Task: estimate the MACE-MPA-0 (machine-learned potential) result for double perovskite Ba2ScSbO6.
Answer: mean atomic volume 14.3 Å³ per atom

Q: What does MS-PBEl give for Sr2CuGa3 (P-6m2)?
A: The mean atomic volume is 25.4 Å³ per atom.

Q: What does r2SCAN meta-GGA give for Al5P2Sb3 (I-4m2)?
A: The mean atomic volume is 25.6 Å³ per atom.

Q: What does rev-vdW-DF2 give for GaSb2BAs4 (P3m1)?
A: The mean atomic volume is 25.4 Å³ per atom.

Q: What does GGA-PBEsol give for LiNaO (P4/nmm)?
A: The mean atomic volume is 12.3 Å³ per atom.

Q: What does PET-OMAD-S (machine-learned potential) give for GaB2As3 (I-4m2)?
A: The mean atomic volume is 16.3 Å³ per atom.

Q: What does r2SCAN meta-GGA give for LiCu2Sb2 (I4/mmm)?
A: The mean atomic volume is 20.9 Å³ per atom.

Q: What does r2SCAN meta-GGA give for cristobalite-type BAsO4 (I-4) (+2.4% biaxial strain in the (110) plane)?
A: The mean atomic volume is 11.9 Å³ per atom.
In experiments on unstrained BAsO4 (I-4), the volume is 11.26 Å³/atom (diffraction).